Relaxed structures from a DFT study of Fe on Zr's site in ZrO2 (P42/nmc)

They can include metastable forms and reference structures, such as a clean host or a free molecule. Learned potentials proposed many of the starting structures, and made any amorphous part.

A periodic cell (FeO40Zr19, charge -2, net moment 4 μB), relaxed in HSE06 with forces of up to 0.11 eV/Å left:
60
Lattice="3.6008 7.2017 -5.2272 3.6008 7.2017 5.2272 7.2017 -3.6008 -5.2272" pbc="T T T"
O 9.905 2.693 -8.14
O 8.122 4.496 -7.55
Zr 9.984 4.518 -6.555
Zr 6.353 4.5 -6.517
O 9.875 6.336 -5.557
O 6.356 2.705 -5.549
O 9.853 2.693 -5.55
O 6.316 6.314 -5.52
O 13.507 9.874 -5.519
O 8.09 8.122 -4.953
O 8.122 0.882 -4.913
O 4.516 4.488 -4.923
O 8.086 4.515 -4.913
O 11.678 8.105 -4.929
Zr 8.113 -0.93 -3.918
Zr 4.478 2.69 -3.926
Zr 8.104 2.698 -3.923
Zr 4.513 6.3 -3.902
Zr 8.095 6.327 -3.917
Zr 11.703 6.291 -3.947
Zr 8.093 9.899 -3.903
Zr 11.704 9.9 -3.917
O 6.301 6.091 -2.953
O 6.305 10.109 -2.952
O 6.313 -0.898 -2.926
O 2.679 2.674 -2.894
O 6.288 2.694 -2.927
O 9.92 2.707 -2.927
O 9.896 6.298 -2.925
O 9.902 9.909 -2.912
O 4.522 8.106 -2.375
O 8.086 8.093 -2.373
O 4.495 0.913 -2.327
O 8.091 0.952 -2.293
O 4.458 4.468 -2.291
O 8.118 4.451 -2.294
O 11.687 8.106 -2.323
O 8.149 11.733 -2.291
Zr 2.704 0.899 -1.314
Zr 6.301 0.948 -1.315
Zr 9.908 4.449 -1.315
Zr 2.654 4.499 -1.289
Zr 6.284 4.572 -1.304
Fe 6.303 8.1 -1.292
Zr 9.825 8.082 -1.327
Zr 6.323 11.628 -1.303
O 2.691 2.684 -0.292
O 6.303 2.725 -0.291
O 9.935 6.262 -0.33
O 6.319 6.304 -0.245
O 6.29 9.896 -0.245
O 0.916 0.876 0.273
O 4.49 4.51 0.305
O 8.13 4.494 0.298
O 4.308 8.099 0.329
O 8.3 8.101 0.33
Zr 4.528 6.308 1.3
Zr 8.106 6.308 1.281
O 6.325 6.327 2.332
O 4.513 8.088 2.899

A periodic cell (FeO40Zr19, charge -3, net moment 3 μB), relaxed in HSE06:
60
Lattice="3.6008 7.2017 -5.2272 3.6008 7.2017 5.2272 7.2017 -3.6008 -5.2272" pbc="T T T"
O 9.901 2.68 -8.145
O 8.134 4.505 -7.547
Zr 6.352 4.5 -6.518
Zr 9.984 4.519 -6.546
O 6.346 2.703 -5.551
O 9.856 2.696 -5.553
O 9.868 6.338 -5.559
O 6.315 6.307 -5.512
O 13.505 9.872 -5.526
O 8.083 8.124 -4.96
O 8.112 0.883 -4.914
O 4.514 4.487 -4.917
O 8.09 4.515 -4.915
O 11.682 8.103 -4.927
Zr 8.125 -0.934 -3.918
Zr 4.476 2.68 -3.927
Zr 8.106 2.699 -3.922
Zr 4.513 6.303 -3.902
Zr 8.088 6.331 -3.917
Zr 11.712 6.29 -3.943
Zr 8.098 9.897 -3.903
Zr 11.706 9.9 -3.923
O 6.318 -0.888 -2.928
O 2.682 2.681 -2.884
O 6.29 2.689 -2.929
O 9.92 2.711 -2.93
O 6.299 6.12 -2.941
O 9.894 6.285 -2.928
O 9.909 9.923 -2.917
O 6.31 10.081 -2.941
O 4.522 8.089 -2.38
O 8.09 8.111 -2.38
O 4.498 0.912 -2.332
O 8.102 0.944 -2.293
O 4.466 4.469 -2.286
O 8.109 4.456 -2.294
O 11.679 8.097 -2.32
O 8.144 11.734 -2.286
Zr 2.705 0.898 -1.308
Zr 6.305 0.944 -1.327
Zr 2.658 4.499 -1.29
Zr 9.906 4.453 -1.328
Zr 6.286 4.58 -1.299
Fe 6.306 8.1 -1.314
Zr 9.828 8.08 -1.317
Zr 6.325 11.621 -1.299
O 2.686 2.691 -0.285
O 6.297 2.727 -0.298
O 9.934 6.26 -0.331
O 6.304 6.317 -0.237
O 6.297 9.883 -0.237
O 0.917 0.875 0.266
O 4.485 4.512 0.311
O 8.119 4.496 0.299
O 4.317 8.105 0.325
O 8.284 8.095 0.324
Zr 4.535 6.318 1.301
Zr 8.102 6.308 1.284
O 6.328 6.318 2.343
O 4.513 8.086 2.894

A periodic cell (FeO40Zr19, charge -4, net moment 2 μB), relaxed in HSE06 with forces of up to 0.16 eV/Å left:
60
Lattice="3.6008 7.2017 -5.2272 3.6008 7.2017 5.2272 7.2017 -3.6008 -5.2272" pbc="T T T"
O 9.865 2.239 -8.36
O 8.226 4.498 -7.64
Zr 6.379 4.501 -6.537
Zr 9.909 4.73 -6.407
O 9.617 2.752 -5.767
O 13.681 9.817 -5.664
O 6.493 2.696 -5.637
O 6.206 6.27 -5.494
O 9.757 6.521 -5.378
O 8.088 4.618 -4.961
O 11.719 8.094 -5.012
O 8.083 0.833 -4.92
O 4.576 4.361 -4.929
O 7.794 8.115 -4.809
Zr 8.151 2.712 -4.033
Zr 4.5 6.256 -4.003
Zr 8.101 9.92 -3.958
Zr 11.667 6.295 -3.899
Zr 11.668 9.844 -3.903
Zr 8.128 -0.983 -3.837
Zr 4.423 2.641 -3.774
Zr 8.067 6.375 -3.787
O 9.96 2.958 -3.131
O 6.351 2.687 -2.985
O 9.891 10.191 -2.988
O 6.243 6.101 -2.906
O 6.391 10.078 -2.886
O 6.272 -0.71 -2.809
O 2.587 2.753 -2.797
O 9.913 6.113 -2.847
O 4.163 7.856 -2.55
O 8.251 1.174 -2.364
O 8.317 8.107 -2.414
O 11.522 8.083 -2.37
O 8.074 4.483 -2.307
O 8.14 11.895 -2.278
O 4.483 4.338 -2.244
O 4.517 1.184 -2.128
Fe 5.464 8.855 -1.483
Zr 6.47 0.973 -1.432
Zr 9.934 4.385 -1.417
Zr 2.606 4.51 -1.328
Zr 6.273 4.56 -1.318
Zr 2.724 0.915 -1.2
Zr 9.825 8 -1.162
Zr 6.359 11.495 -1.212
O 6.217 2.688 -0.289
O 2.663 2.736 -0.239
O 9.884 6.161 -0.236
O 6.375 6.133 -0.064
O 6.355 9.827 -0.036
O 0.97 0.884 0.238
O 8.229 4.347 0.225
O 4.344 4.585 0.318
O 4.279 8.08 0.336
O 8.393 8.062 0.492
Zr 8.143 6.154 1.207
Zr 4.688 6.317 1.391
O 6.482 6.377 2.438
O 4.596 8.054 2.883

A periodic cell (FeO40Zr19, charge +2, net moment 4 μB), relaxed in HSE06:
60
Lattice="3.6008 7.2017 -5.2272 3.6008 7.2017 5.2272 7.2017 -3.6008 -5.2272" pbc="T T T"
O 9.962 2.861 -8.092
O 10.111 6.008 -8.014
O 8.066 4.494 -7.585
Zr 6.252 4.498 -6.56
Zr 9.876 4.47 -6.49
O 6.302 6.305 -5.605
O 6.096 2.699 -5.516
O 10.026 2.692 -5.481
O 13.404 9.963 -5.495
O 9.903 6.263 -5.4
O 8.046 1.018 -5.086
O 4.386 4.569 -5.072
O 8.152 4.435 -5.037
O 11.793 8.036 -5.002
O 8.065 8.112 -4.808
Zr 8.142 -0.741 -4.037
Zr 4.467 2.825 -3.988
Zr 8.078 6.231 -3.967
Zr 4.531 6.294 -3.956
Zr 11.719 9.895 -3.993
Zr 8.062 9.986 -3.957
Zr 8.113 2.722 -3.848
Zr 11.631 6.306 -3.836
Zr 4.648 -0.986 -3.737
O 6.317 5.848 -3.122
O 2.7 2.583 -2.955
O 6.265 10.201 -3.028
O 9.927 2.578 -2.9
O 6.268 2.81 -2.921
O 9.853 9.756 -2.902
O 9.82 6.489 -2.804
O 4.409 4.445 -2.454
O 7.998 0.961 -2.418
O 8.214 4.438 -2.37
O 11.767 8.151 -2.414
O 8.159 11.71 -2.438
O 4.625 0.732 -2.259
O 4.983 7.888 -2.038
O 7.791 8.06 -2.013
Zr 6.301 4.45 -1.456
Zr 2.721 0.913 -1.374
Zr 9.962 8.159 -1.363
Zr 6.291 11.72 -1.426
Zr 2.729 4.55 -1.341
Zr 6.359 0.864 -1.194
Zr 9.872 4.576 -1.179
Fe 6.471 8.095 -0.828
O 6.102 6.396 -0.586
O 2.679 2.745 -0.351
O 6.449 9.847 -0.448
O 6.399 2.66 -0.282
O 9.84 6.412 -0.148
O 4.615 4.492 0.159
O 8.001 4.582 0.26
O 0.904 0.949 0.418
O 7.754 8.026 0.449
O 4.622 8.15 0.401
Zr 4.504 6.274 1.268
O 6.311 6.347 2.229
O 4.422 8.168 2.998

A periodic cell (FeO40Zr19, charge -4), relaxed in HSE06 with forces of up to 0.12 eV/Å left:
60
Lattice="3.6008 7.2017 -5.2272 3.6008 7.2017 5.2272 7.2017 -3.6008 -5.2272" pbc="T T T"
O 9.897 2.271 -8.377
O 8.245 4.495 -7.666
Zr 6.357 4.508 -6.544
Zr 9.919 4.767 -6.433
O 9.62 2.77 -5.794
O 13.727 9.82 -5.714
O 6.512 2.702 -5.64
O 6.138 6.285 -5.539
O 9.714 6.552 -5.36
O 8.066 4.641 -4.988
O 11.743 8.147 -5.028
O 8.075 0.823 -4.922
O 4.59 4.358 -4.912
O 7.718 8.106 -4.768
Zr 8.148 2.733 -4.06
Zr 4.522 6.29 -4.019
Zr 11.692 6.306 -4.013
Zr 8.046 9.895 -3.897
Zr 11.654 9.87 -3.861
Zr 8.128 -0.977 -3.795
Zr 8.099 6.376 -3.769
Zr 4.419 2.635 -3.741
O 9.97 3.007 -3.202
O 6.367 2.666 -2.967
O 9.87 10.246 -2.993
O 6.249 6.07 -2.924
O 9.957 6.101 -2.866
O 6.275 -0.702 -2.824
O 2.571 2.749 -2.755
O 6.303 9.869 -2.729
O 4.222 7.94 -2.559
O 8.296 1.15 -2.406
O 8.383 8.123 -2.432
O 11.53 8.138 -2.376
O 8.089 4.475 -2.33
O 8.07 11.83 -2.299
O 4.487 4.309 -2.22
O 4.517 1.169 -2.102
Zr 6.511 0.974 -1.437
Zr 9.967 4.39 -1.449
Zr 2.611 4.521 -1.33
Zr 6.294 4.53 -1.319
Fe 5.316 8.92 -1.287
Zr 2.715 0.951 -1.194
Zr 6.347 11.477 -1.169
Zr 9.859 7.997 -1.145
O 6.188 2.657 -0.271
O 2.658 2.757 -0.163
O 9.869 6.154 -0.246
O 6.37 6.117 -0.08
O 6.398 9.817 0.008
O 0.941 0.93 0.227
O 8.21 4.329 0.195
O 4.362 8.083 0.22
O 4.322 4.569 0.336
O 8.402 8.058 0.507
Zr 8.132 6.139 1.184
Zr 4.695 6.293 1.372
O 6.474 6.311 2.421
O 4.621 8.008 2.843

A periodic cell (FeO40Zr19, charge +3, net moment 1 μB), relaxed in HSE06 with forces of up to 0.26 eV/Å left:
60
Lattice="3.6008 7.2017 -5.2272 3.6008 7.2017 5.2272 7.2017 -3.6008 -5.2272" pbc="T T T"
O 9.893 2.769 -8.1
O 10.028 6.151 -7.999
O 8.069 4.469 -7.608
Zr 6.308 4.481 -6.571
Zr 9.828 4.518 -6.536
O 6.185 6.224 -5.555
O 10.141 2.784 -5.464
O 13.488 10.004 -5.475
O 6.33 2.82 -5.411
O 9.943 6.291 -5.349
O 8.129 1.004 -5.003
O 8.205 4.514 -5.02
O 11.914 8.028 -4.99
O 8.027 8.097 -4.867
Zr 8.186 -0.795 -3.98
Zr 4.426 6.231 -4.015
Zr 8.082 2.755 -3.887
Zr 8.137 6.291 -3.92
Zr 8.057 9.948 -3.928
Zr 11.681 9.915 -3.93
Zr 4.565 2.687 -3.825
Zr 11.613 6.465 -3.697
O 6.304 6.194 -2.971
O 2.712 2.636 -2.935
O 9.913 2.621 -2.871
O 6.319 10.18 -2.897
O 6.322 2.807 -2.806
O 9.818 9.778 -2.819
O 9.815 6.505 -2.731
O 8.024 0.969 -2.388
O 4.497 4.516 -2.393
O 8.173 4.5 -2.376
O 8.183 11.842 -2.421
O 4.669 7.874 -2.317
O 11.739 8.146 -2.335
O 4.586 0.869 -2.237
O 7.81 8.029 -2.179
Fe 6.205 7.571 -1.668
Zr 6.288 11.848 -1.446
Zr 2.676 0.903 -1.315
Zr 6.342 4.385 -1.333
Zr 2.752 4.588 -1.322
Zr 6.355 0.834 -1.223
Zr 9.895 4.587 -1.232
Zr 9.847 8.174 -1.183
O 6.258 6.39 -0.494
O 5.91 8.829 -0.413
O 2.722 2.769 -0.3
O 6.412 2.615 -0.211
O 9.99 6.317 -0.167
O 4.673 4.503 0.233
O 7.765 11.527 0.181
O 0.987 0.925 0.318
O 8.001 4.587 0.265
O 4.794 8.327 0.308
O 8.415 8.129 0.422
Zr 4.54 6.264 1.348
Zr 8.254 6.351 1.383
O 6.366 6.451 2.233
O 4.415 8.152 2.874

A periodic cell (FeO40Zr19, charge +3, net moment 3 μB), relaxed in HSE06 with forces of up to 0.12 eV/Å left:
60
Lattice="3.6008 7.2017 -5.2272 3.6008 7.2017 5.2272 7.2017 -3.6008 -5.2272" pbc="T T T"
O 9.849 2.72 -8.108
O 8.073 4.477 -7.616
Zr 6.311 4.481 -6.577
Zr 9.85 4.505 -6.56
O 6.176 6.219 -5.56
O 10.131 2.773 -5.462
O 13.498 10.006 -5.479
O 6.338 2.819 -5.412
O 9.941 6.288 -5.354
O 8.138 0.996 -4.994
O 8.202 4.509 -5.02
O 11.909 8.029 -4.997
O 8.029 8.089 -4.839
Zr 8.178 -0.799 -3.975
Zr 4.387 6.248 -4.007
Zr 8.082 2.751 -3.892
Zr 8.174 6.265 -3.94
Zr 8.059 9.944 -3.923
Zr 11.66 9.916 -3.934
Zr 4.573 2.698 -3.821
Zr 11.625 6.465 -3.693
O 6.311 6.285 -2.985
O 2.722 2.648 -2.93
O 9.912 2.629 -2.87
O 6.313 10.109 -2.864
O 6.418 -1.03 -2.779
O 6.327 2.815 -2.802
O 9.827 9.791 -2.82
O 9.831 6.465 -2.738
O 8.035 0.966 -2.389
O 4.516 4.55 -2.396
O 8.157 4.521 -2.386
O 8.172 11.831 -2.428
O 4.573 7.825 -2.284
O 11.725 8.122 -2.328
O 4.578 0.867 -2.22
O 7.9 8.054 -2.115
Fe 6.24 7.634 -1.725
Zr 6.292 11.852 -1.442
Zr 2.674 0.898 -1.306
Zr 6.342 4.394 -1.312
Zr 2.749 4.585 -1.328
Zr 6.356 0.831 -1.234
Zr 9.893 4.589 -1.247
Zr 9.855 8.167 -1.182
O 6.282 6.403 -0.497
O 5.902 8.837 -0.399
O 2.728 2.767 -0.295
O 6.395 2.613 -0.213
O 9.985 6.311 -0.169
O 4.675 4.5 0.233
O 7.756 11.524 0.182
O 0.984 0.93 0.324
O 8 4.573 0.256
O 4.788 8.333 0.29
O 8.429 8.14 0.446
Zr 4.536 6.263 1.334
Zr 8.239 6.351 1.368
O 6.358 6.451 2.218
O 4.424 8.147 2.871

A periodic cell (FeO40Zr19, charge +5, net moment 1 μB), relaxed in HSE06 with forces of up to 0.44 eV/Å left:
60
Lattice="3.6008 7.2017 -5.2272 3.6008 7.2017 5.2272 7.2017 -3.6008 -5.2272" pbc="T T T"
O 9.911 2.824 -8.085
O 10.018 6.111 -7.959
O 7.989 4.454 -7.658
Zr 9.735 4.463 -6.59
Zr 6.261 4.424 -6.547
O 6.176 6.199 -5.591
O 10.242 2.816 -5.452
O 13.454 10.005 -5.452
O 6.312 2.813 -5.319
O 10.003 6.193 -5.282
O 8.188 4.454 -5.085
O 8.138 1.008 -5.007
O 11.9 8.012 -4.982
O 8.071 8.046 -4.854
Zr 4.377 6.201 -4.102
Zr 8.196 -0.815 -3.977
Zr 8.202 6.203 -3.997
Zr 8.06 9.933 -3.951
Zr 11.662 9.93 -3.92
Zr 4.572 2.679 -3.798
Zr 8.049 2.732 -3.836
Zr 11.585 6.539 -3.581
O 6.307 6.25 -3.043
O 2.723 2.665 -2.893
O 6.324 10.208 -2.906
O 9.866 2.609 -2.819
O 6.313 2.771 -2.734
O 9.747 6.592 -2.659
O 9.773 9.74 -2.749
O 7.99 0.931 -2.389
O 8.155 4.521 -2.425
O 4.536 4.552 -2.43
O 8.168 11.851 -2.44
O 4.741 7.961 -2.332
O 11.78 8.191 -2.316
O 4.595 0.836 -2.226
O 7.696 8.112 -2.198
Fe 6.244 7.498 -1.8
Zr 6.25 11.822 -1.438
Zr 2.665 0.888 -1.342
Zr 6.352 4.316 -1.296
Zr 2.837 4.579 -1.302
Zr 6.357 0.773 -1.179
Zr 9.873 4.598 -1.219
Zr 9.948 8.182 -1.093
O 6.245 6.429 -0.576
O 6.032 8.894 -0.455
O 2.745 2.752 -0.287
O 6.412 2.587 -0.161
O 9.995 6.315 -0.115
O 4.685 4.492 0.204
O 7.974 4.606 0.225
O 7.763 11.516 0.155
O 0.975 0.911 0.268
O 5.043 8.529 0.277
O 8.358 8.13 0.394
Zr 4.472 6.219 1.409
Zr 8.25 6.37 1.401
O 6.328 6.533 2.162
O 4.361 8.188 2.797

A periodic cell (FeO40Zr19, charge +5, net moment 3 μB), relaxed in HSE06 with forces of up to 0.44 eV/Å left:
60
Lattice="3.6008 7.2017 -5.2272 3.6008 7.2017 5.2272 7.2017 -3.6008 -5.2272" pbc="T T T"
O 9.922 2.836 -8.093
O 10.008 6.116 -7.957
O 7.985 4.45 -7.66
Zr 9.733 4.462 -6.593
Zr 6.257 4.414 -6.547
O 6.18 6.195 -5.597
O 10.241 2.811 -5.464
O 13.455 10.002 -5.459
O 6.314 2.806 -5.314
O 10.011 6.188 -5.283
O 8.19 4.45 -5.087
O 8.136 1.002 -5.008
O 11.896 8.014 -4.984
O 8.081 8.042 -4.854
Zr 4.371 6.181 -4.118
Zr 8.195 -0.824 -3.971
Zr 8.2 6.2 -3.999
Zr 8.066 9.932 -3.955
Zr 11.664 9.925 -3.921
Zr 4.573 2.67 -3.79
Zr 8.049 2.727 -3.839
Zr 11.586 6.54 -3.587
O 6.293 6.277 -3.059
O 2.726 2.686 -2.883
O 6.332 10.221 -2.912
O 9.868 2.618 -2.829
O 6.316 2.767 -2.732
O 9.749 6.596 -2.663
O 9.771 9.739 -2.743
O 7.993 0.931 -2.389
O 8.147 4.53 -2.429
O 4.541 4.555 -2.439
O 8.174 11.861 -2.448
O 4.755 8.028 -2.31
O 11.782 8.199 -2.321
O 4.592 0.847 -2.231
O 7.683 8.122 -2.194
Fe 6.237 7.503 -1.806
Zr 6.254 11.823 -1.451
Zr 2.659 0.885 -1.34
Zr 6.352 4.311 -1.294
Zr 2.837 4.564 -1.308
Zr 6.356 0.773 -1.181
Zr 9.867 4.597 -1.222
Zr 9.955 8.178 -1.094
O 6.239 6.423 -0.593
O 6.001 8.886 -0.416
O 2.745 2.746 -0.281
O 6.411 2.586 -0.157
O 9.996 6.312 -0.114
O 7.764 11.506 0.143
O 4.683 4.49 0.198
O 7.974 4.604 0.223
O 0.98 0.903 0.282
O 8.356 8.127 0.388
O 5.06 8.476 0.364
Zr 4.476 6.226 1.392
Zr 8.245 6.366 1.399
O 6.328 6.544 2.153
O 4.365 8.197 2.823

A periodic cell (FeO40Zr19, charge +6, net moment 4 μB), relaxed in DD-RSH-CAM with forces of up to 0.17 eV/Å left:
60
Lattice="3.6008 7.2017 -5.2272 3.6008 7.2017 5.2272 7.2017 -3.6008 -5.2272" pbc="T T T"
O 9.845 2.71 -8.146
O 10.057 6.134 -7.919
O 8.015 4.567 -7.677
Zr 6.185 4.487 -6.629
Zr 9.702 4.463 -6.572
Zr 9.986 7.905 -6.432
O 6.101 6.281 -5.658
O 10.298 2.805 -5.559
O 13.396 10.072 -5.548
O 6.103 2.724 -5.407
O 10.005 6.136 -5.284
O 8.232 1.082 -5.1
O 8.066 4.401 -5.108
O 11.93 7.964 -5.052
O 8.141 8.018 -4.918
Zr 4.405 6.314 -4.051
Zr 8.18 -0.7 -4.011
Zr 8.124 6.148 -4.032
Zr 8.11 9.832 -3.951
Zr 11.708 9.894 -4.008
Zr 8.102 2.735 -3.831
Zr 4.585 2.903 -3.804
Zr 4.602 -0.912 -3.688
Zr 11.603 6.44 -3.65
O 6.331 6.455 -3.16
O 9.937 2.628 -2.94
O 9.933 9.891 -2.855
O 2.786 2.792 -2.826
O 6.336 2.751 -2.8
O 6.279 9.697 -2.797
O 9.717 6.573 -2.689
O 8.088 0.909 -2.47
O 4.615 4.604 -2.462
O 8.055 11.67 -2.508
O 8.159 4.525 -2.441
O 11.776 8.133 -2.414
O 4.611 0.749 -2.279
O 4.433 7.838 -2.153
O 8.185 8.196 -2.181
Fe 6.322 7.887 -1.925
Zr 2.693 0.925 -1.351
Zr 2.847 4.524 -1.362
Zr 6.269 11.962 -1.422
Zr 6.393 4.283 -1.305
Zr 10.115 8.276 -1.286
Zr 9.832 4.787 -1.147
O 6.055 6.307 -0.589
O 6.454 2.544 -0.232
O 2.687 2.709 -0.223
O 6.301 8.742 -0.062
O 9.793 6.6 -0.025
O 4.606 4.353 0.145
O 7.795 11.655 0.136
O 7.961 4.66 0.195
O 0.738 1.022 0.436
O 7.488 8.26 0.499
O 5.169 8.327 0.612
Zr 4.527 6.11 1.224
O 6.259 6.339 2.228
O 4.384 8.394 3.028

A periodic cell (FeO40Zr19, charge +5, net moment 5 μB), relaxed in DD-RSH-CAM with forces of up to 0.15 eV/Å left:
60
Lattice="3.6008 7.2017 -5.2272 3.6008 7.2017 5.2272 7.2017 -3.6008 -5.2272" pbc="T T T"
O 9.88 2.748 -8.067
O 9.925 6.16 -7.957
O 7.982 4.453 -7.626
Zr 6.194 4.436 -6.598
Zr 9.694 4.488 -6.562
O 6.042 6.218 -5.7
O 6.333 2.826 -5.352
O 10.11 2.821 -5.397
O 13.48 10.018 -5.437
O 10.036 6.206 -5.291
O 8.141 4.538 -5.055
O 8.106 0.994 -4.877
O 8.105 8.033 -4.905
O 11.867 8.101 -4.902
Zr 4.414 6.23 -4.062
Zr 8.138 9.931 -4.065
Zr 8.153 -0.849 -3.927
Zr 8.101 2.809 -3.908
Zr 8.248 6.252 -3.923
Zr 11.649 9.974 -3.896
Zr 4.627 2.666 -3.772
Zr 11.642 6.539 -3.602
O 6.312 6.422 -3.126
O 2.756 2.723 -2.871
O 6.436 9.65 -2.876
O 9.829 2.629 -2.767
O 9.808 9.802 -2.794
O 6.407 2.669 -2.735
O 9.855 6.443 -2.644
O 8.042 11.749 -2.48
O 4.605 4.541 -2.44
O 8.142 4.555 -2.424
O 4.452 8.016 -2.422
O 8.136 0.653 -2.27
O 4.553 0.842 -2.246
O 8.12 8.003 -2.186
O 11.765 8.137 -2.234
Fe 6.227 7.94 -1.989
Zr 2.644 0.913 -1.315
Zr 6.395 4.353 -1.306
Zr 2.869 4.571 -1.343
Zr 6.253 11.896 -1.295
Zr 6.357 0.767 -1.22
Zr 9.914 4.625 -1.229
Zr 9.997 8.189 -1.07
O 6.257 6.433 -0.784
O 5.84 9.056 -0.367
O 2.741 2.772 -0.263
O 6.361 2.612 -0.182
O 9.993 6.325 -0.09
O 4.633 4.521 0.166
O 7.983 4.592 0.232
O 7.781 11.512 0.177
O 0.95 0.928 0.253
O 8.332 8.154 0.404
O 5.036 8.428 0.4
Zr 4.409 6.185 1.41
Zr 8.214 6.388 1.369
O 6.287 6.406 2.051
O 4.417 8.148 2.832

A periodic cell (FeO40Zr19, charge +4), relaxed in DD-RSH-CAM with forces of up to 0.11 eV/Å left:
60
Lattice="3.6008 7.2017 -5.2272 3.6008 7.2017 5.2272 7.2017 -3.6008 -5.2272" pbc="T T T"
O 9.878 2.794 -8.125
O 10.005 6.165 -7.977
O 8.041 4.544 -7.613
Zr 9.85 4.457 -6.627
Zr 6.267 4.522 -6.522
Zr 9.958 7.928 -6.434
O 6.082 6.331 -5.6
O 10.207 2.794 -5.496
O 13.454 10.046 -5.536
O 6.136 2.713 -5.436
O 10.048 6.153 -5.323
O 8.167 1.014 -5.052
O 8.097 4.482 -5.047
O 11.978 7.962 -5.015
O 8.146 8.022 -4.947
Zr 4.417 6.385 -4.022
Zr 11.71 9.859 -4.004
Zr 8.192 -0.71 -3.894
Zr 8.128 2.756 -3.89
Zr 8.192 6.244 -3.908
Zr 8.026 9.843 -3.895
Zr 4.588 2.916 -3.766
Zr 11.658 6.423 -3.673
O 6.315 6.161 -3.074
O 9.944 2.575 -2.951
O 6.37 2.871 -2.87
O 9.851 9.784 -2.883
O 6.307 10.174 -2.851
O 2.741 2.769 -2.819
O 9.869 6.477 -2.717
O 4.637 0.869 -2.352
O 8.017 0.979 -2.408
O 8.23 4.514 -2.371
O 11.746 8.162 -2.379
O 8.183 11.8 -2.413
O 4.531 4.517 -2.348
O 7.869 8.004 -2.259
O 4.716 7.885 -2.244
Fe 6.294 7.414 -1.748
Zr 6.302 11.916 -1.458
Zr 2.733 0.912 -1.402
Zr 9.943 8.235 -1.362
Zr 6.406 4.324 -1.323
Zr 2.788 4.501 -1.286
Zr 9.894 4.738 -1.139
O 6.248 6.258 -0.526
O 6.487 2.549 -0.272
O 2.718 2.683 -0.226
O 6.288 8.648 -0.231
O 9.647 6.588 -0.112
O 4.625 4.391 0.245
O 7.812 11.66 0.2
O 8.031 4.547 0.279
O 0.705 1.071 0.392
O 5.162 8.304 0.507
O 7.458 8.352 0.466
Zr 4.561 6.151 1.285
Zr 8.169 6.26 1.44
O 6.326 6.41 2.28
O 4.432 8.244 2.952

A periodic cell (FeO40Zr19, charge +4, net moment 4 μB), relaxed in DD-RSH-CAM with forces of up to 0.10 eV/Å left:
60
Lattice="3.6008 7.2017 -5.2272 3.6008 7.2017 5.2272 7.2017 -3.6008 -5.2272" pbc="T T T"
O 9.828 2.766 -8.127
O 8.018 4.558 -7.62
Zr 9.836 4.443 -6.665
Zr 6.257 4.527 -6.518
O 6.05 6.317 -5.569
O 10.218 2.792 -5.509
O 13.485 10.029 -5.543
O 6.143 2.709 -5.429
O 10.037 6.154 -5.323
O 8.193 1.002 -5.022
O 8.084 4.478 -5.039
O 8.149 8.002 -4.979
O 11.981 7.958 -5.013
Zr 4.319 6.404 -4.057
Zr 11.681 9.828 -4
Zr 8.174 -0.741 -3.872
Zr 8.139 2.747 -3.883
Zr 8.293 6.237 -3.939
Zr 8.021 9.791 -3.867
Zr 4.622 2.934 -3.745
Zr 11.696 6.429 -3.654
O 6.313 6.278 -3.096
O 9.955 2.589 -2.949
O 9.873 9.787 -2.886
O 6.362 -1.004 -2.764
O 2.774 2.787 -2.795
O 6.391 2.877 -2.843
O 6.296 10.084 -2.802
O 9.911 6.443 -2.719
O 4.625 0.888 -2.365
O 8.033 0.966 -2.401
O 4.559 4.564 -2.36
O 8.196 4.573 -2.373
O 11.752 8.138 -2.353
O 8.183 11.762 -2.444
O 4.579 7.923 -2.32
O 7.998 8.039 -2.327
Fe 6.29 7.536 -1.776
Zr 6.318 11.907 -1.473
Zr 2.737 0.901 -1.397
Zr 9.951 8.235 -1.363
Zr 2.802 4.481 -1.259
Zr 6.339 0.724 -1.238
Zr 6.402 4.342 -1.249
Zr 9.897 4.741 -1.162
O 6.252 6.214 -0.407
O 6.484 2.543 -0.27
O 2.703 2.655 -0.198
O 6.302 8.718 -0.18
O 9.627 6.59 -0.132
O 4.577 4.337 0.23
O 7.809 11.646 0.189
O 8.077 4.502 0.279
O 0.662 1.08 0.358
O 5.174 8.317 0.517
O 7.473 8.369 0.477
Zr 4.598 6.118 1.225
Zr 8.115 6.248 1.398
O 6.307 6.412 2.318
O 4.456 8.266 2.961

A periodic cell (FeO40Zr19, charge +3, net moment 5 μB), relaxed in DD-RSH-CAM with forces of up to 0.15 eV/Å left:
60
Lattice="3.6008 7.2017 -5.2272 3.6008 7.2017 5.2272 7.2017 -3.6008 -5.2272" pbc="T T T"
O 9.832 2.723 -8.126
O 8.026 4.476 -7.634
Zr 9.815 4.465 -6.654
Zr 6.293 4.454 -6.554
O 10.278 2.813 -5.523
O 6.184 6.202 -5.548
O 13.529 10 -5.519
O 6.325 2.784 -5.392
O 10.019 6.206 -5.364
O 8.205 4.454 -5.042
O 8.245 0.983 -4.917
O 8.12 8.013 -4.915
O 11.897 8.06 -4.936
Zr 8.234 6.205 -3.984
Zr 4.329 6.257 -4.036
Zr 8.144 -0.847 -3.935
Zr 8.078 2.715 -3.862
Zr 8.033 9.804 -3.89
Zr 11.623 9.927 -3.926
Zr 4.596 2.718 -3.78
Zr 11.633 6.562 -3.591
O 6.306 6.323 -3.053
O 9.921 2.619 -2.901
O 2.742 2.776 -2.867
O 6.295 10.099 -2.854
O 6.322 -0.978 -2.807
O 6.337 2.783 -2.784
O 9.829 9.808 -2.818
O 9.818 6.452 -2.733
O 8.139 4.545 -2.385
O 4.556 4.58 -2.379
O 4.536 7.982 -2.364
O 8.174 11.816 -2.426
O 4.545 0.923 -2.257
O 8.029 0.946 -2.328
O 7.955 8.115 -2.283
O 11.698 8.137 -2.235
Fe 6.25 7.629 -1.771
Zr 6.299 11.869 -1.45
Zr 2.649 0.863 -1.319
Zr 2.786 4.514 -1.274
Zr 9.909 4.616 -1.252
Zr 6.309 0.806 -1.229
Zr 6.347 4.403 -1.242
Zr 9.77 8.175 -1.207
O 6.229 6.306 -0.397
O 5.945 9.001 -0.372
O 2.726 2.675 -0.257
O 6.401 2.608 -0.21
O 9.95 6.354 -0.185
O 4.573 4.381 0.24
O 7.779 11.533 0.192
O 0.925 0.921 0.265
O 8.06 4.542 0.261
O 8.29 8.17 0.386
O 5.063 8.486 0.398
Zr 4.569 6.131 1.272
Zr 8.142 6.37 1.309
O 6.329 6.458 2.266
O 4.438 8.221 2.856
